We ran r2SCAN+rVV10 on KHgBi [P4/nmm] and found that its net moment is 0.00 μB/atom.
We ran r2SCAN+rVV10 on GdReO4Br2 [Cmcm] (remark: the magnetic order is undecided) and found that its largest atomic moment is 6.87 μB, its magnetisation is 0.00 T and its lead of parallel spins over the best other order is 0.0 meV per magnetic atom.
We ran DFT (r2SCAN) on Zr2RuAl3 [P63/mmc] and found that its energy of formation is -0.69 eV/atom.
When β-Cu2P2O7 is calculated with DFT-PBEsol, the largest atomic moment is 0.59 μB, the magnetisation is 0.00 T and the lead of parallel spins over the best other order is -46 meV per magnetic atom.
We ran DFT (r2SCAN) on NaWSbO6 [P1] and found that its energy of formation is -1.98 eV/atom.
Experimentally, CrNbN (P4/nmm) has a volume of 11.36 Å³/atom (diffraction). When Z phase (CrNbN) is calculated with DFT (LDA), the volume is 10.7 Å³/atom.
We ran DFT (r2SCAN) on ScNiRh2B [Pmma] and found that its volume is 13.0 Å³/atom.
We ran r2SCAN+rVV10 on AcOBr [P4/nmm] and found that its net moment is 0.00 μB/atom.
We ran DD-r2SCANH with spin-orbit coupling on SrNb2O6 [P63/mcm] and found that its excess of the least direct gap over the band gap by DD-r2SCANH is 0.04 eV.
We ran DFT-PBEsol on Ti3O [Fddd] and found that its net moment is 0.00 μB/atom.
We ran r2SCAN+U+rVV10 on TlTiCl3 [Cmcm] and found that its largest atomic moment is 1.47 μB, its magnetisation is 0.00 T and its lead of parallel spins over the best other order is -134 meV per magnetic atom.
When RbLuSn [P4/nmm] is calculated with DFT (r2SCAN), the volume is 39.5 Å³/atom.
When Fe2PtCl8 [C2/m] is calculated with r2SCAN+U+rVV10, the net moment is 0.00 μB/atom.
In experiments on MnO (Fm-3m), the Néel temperature is 116 K (rock-salt, neutron diffraction). We ran r2SCAN+U fit to orders, Monte Carlo on B1 MnO and found that its Néel temperature by the fit to orders is 94 K.
As measured, NbN0.75 (alloy, γ, I4/mmm) has a density of 8.32 g/cm³ (pycnometric). We ran DFT-PBE on Nb4N3 [Pm-3m] and found that its density is 8.17 g/cm³, its cohesive energy is 7.22 eV/atom and its states at Fermi level is 0.47 per eV per atom.
In experiments on Bi2S3 (Pnma), the band gap is 1.3 eV (orthorhombic). When Bi2S3 [Pnma] is calculated with DFT-PBEsol, the calculated band gap is 1.03 eV.
When LiTiCl3 [F222] is calculated with r2SCAN+U+rVV10, the largest atomic moment is 1.55 μB, the magnetisation is 0.00 T and the lead of parallel spins over the best other order is -14 meV per magnetic atom.
When BeUN2 [P4/mmm] is calculated with DFT (r2SCAN), the net moment is 0.00 μB/atom.
When Ra2LaReO6 [Ima2] is calculated with hybrid DFT (HSE06), the volume is 17.3 Å³/atom.
We ran DFT-PBE on Gd3Mn3Cl [P-6m2] and found that its density is 6.64 g/cm³, its energy above competing phases is 46 meV/atom, its cohesive energy is 3.87 eV/atom and its states at Fermi level is 0.64 per eV per atom.
We ran DFT (r2SCAN) on ScPt2Ga [Fm-3m] (no spin) and found that its energy of formation is -1.01 eV/atom.
In the lab, CsNO2 (cubic, Pm-3m) shows a density of 3.5 g/cm³. We ran r2SCAN+rVV10 on CsNO2 [P3121] and found that its density is 3.83 g/cm³, its energy above competing phases is 14 meV/atom and its cohesive energy is 3.86 eV/atom.
We ran DFT (r2SCAN) on Na3CuC4 [R-3m] and found that its energy of formation is 0.26 eV/atom.
When Na6PS5I [F-43m] is calculated with r2SCAN+rVV10, the energy of formation is -1.08 eV/atom.